Calculations on Sc2AlBi3 (P-6m2, #187) with BLYP yield a density of states N(E) averaged over approximately EF ± 0.2 eV of 0.380 states/eV per atom. Calculations on Hf2Ag (I4/mmm, #139) with GGA-PBEsol yield a density of states N(E) averaged over approximately EF ± 0.2 eV of 0.418 states/eV per atom, an average Fermi velocity of 4.717 10⁵ m/s, an intraband plasma frequency ωp (isotropic average) of 3.755 eV, a ħω_p,ab of 3.703 eV, an intraband plasma energy for polarisation parallel to the c axis of 3.857 eV and a directionally averaged resistivity–mean free path product of 18.70 10⁻¹⁶ Ω m². With GGA-PBEsol, we obtain for L10 NiFe a density of states N(E) averaged over approximately EF ± 0.2 eV of 0.620 states/eV per atom, an average Fermi velocity of 4.498 10⁵ m/s, a DOS spin polarization near EF of -35.24 % and a maximum spin magnetic moment on a single atom of 2.565 Bohr magnetons. In experiments on NiFe (alloy, Fm-3m), the ordered moment is 2.6 μB (for Fe, neutron diffuse scattering). With optB88-vdW, we obtain for CoNi3Si4 (Pm, #6) a density of states N(E) averaged over approximately EF ± 0.2 eV of 0.291 states/eV per atom.